{"compound": "Zr2TiVSb2", "space_group": "No. 115", "method": "r2SCAN meta-GGA", "volume [Å³ per atom]": 20.0}
{"compound": "B2 YRh", "space_group": "Pm-3m", "method": "r2SCAN, from the optical spectrum", "plasma energy of the free electrons [eV]": 4.71}
{"compound": "ordered Mg0.5Cd0.5O", "space_group": "No. 227", "method": "r2SCAN meta-GGA", "magnetic moment [μB per atom]": 0.00}
{"compound": "Cs2Cu3Se3", "space_group": "No. 8", "method": "r2SCAN+rVV10", "density [g/cm³]": 5.01, "energy above competing phases [meV/atom]": 85, "cohesive energy [eV/atom]": 3.40, "states at Fermi level [per eV per atom]": 0.27}
{"compound": "Ti5AlSb2", "space_group": "No. 140", "method": "r2SCAN meta-GGA", "root-mean-square Fermi velocity [10⁵ m/s]": 2.36}
{"compound": "orthorhombic perovskite LaTmO3", "method": "r2SCAN meta-GGA", "static dielectric constant": 31.8}
{"compound": "SrZnSi", "space_group": "P-6m2", "method": "r2SCAN meta-GGA", "resistivity at 300 K of a square wire 8 nm wide in r2SCAN [μΩ cm]": 69.7}
{"compound": "OsGa2Sn", "space_group": "P42/mnm", "method": "PBEsol, from the Fermi surface", "mean plasma frequency [eV]": 0.99}
{"compound": "SbOF", "space_group": "No. 62", "method": "r2SCAN meta-GGA", "highest vibration at Γ, without the longitudinal shift [cm⁻¹]": 641, "strongest Raman line between 120 and 400 cm⁻¹ [cm⁻¹]": 247, "scattering efficiency of the strongest Raman line between 120 and 400 cm⁻¹ [10⁻⁹ per cm and steradian]": 152.0, "scattering efficiency of all the Raman lines between 120 and 400 cm⁻¹, longitudinal ones aside [10⁻⁹ per cm and steradian]": 334.5, "share of the strongest Raman line between 120 and 400 cm⁻¹ in the spectrum's area [%]": 28}
{"compound": "OsSi2", "space_group": "No. 12", "method": "HSE06 hybrid DFT", "calculated least direct gap [eV]": 1.08}
{"compound": "Ba5CaC12O12N12", "space_group": "No. 148", "method": "r2SCAN+rVV10", "magnetic moment [μB per atom]": 0.00}
{"compound": "BiB3O6", "space_group": "No. 5", "method": "r2SCAN+rVV10", "density [g/cm³]": 5.38, "energy above competing phases [meV/atom]": 104, "cohesive energy [eV/atom]": 6.12, "observed": "density 4.9 g/cm³"}
{"compound": "In3Sn4P3S4", "space_group": "No. 1", "method": "r2SCAN meta-GGA", "electronic permittivity": 11.83}
{"compound": "HBr phase III", "method": "r2SCAN meta-GGA", "volume [Å³ per atom]": 23.8, "observed": "volume 23.36 Å³/atom (diffraction)"}
{"compound": "LiCuPtO2", "space_group": "No. 63", "method": "r2SCAN meta-GGA", "volume [Å³ per atom]": 10.2}
{"compound": "BaHF", "space_group": "No. 216", "method": "r2SCAN meta-GGA", "calculated least direct gap [eV]": 4.11}